DFT results

Compound  Symmetry  expt.  Method  Result
Ca2PdAu intermetallic  No. 225  -  DFT (r2SCAN)  volume 22.6 Å³/atom
bismuth copper oxytelluride (BiCuOTe)  No. 129  band gap 0.4 eV (optical measurement)  DFT (r2SCAN)  calculated band gap 0.06 eV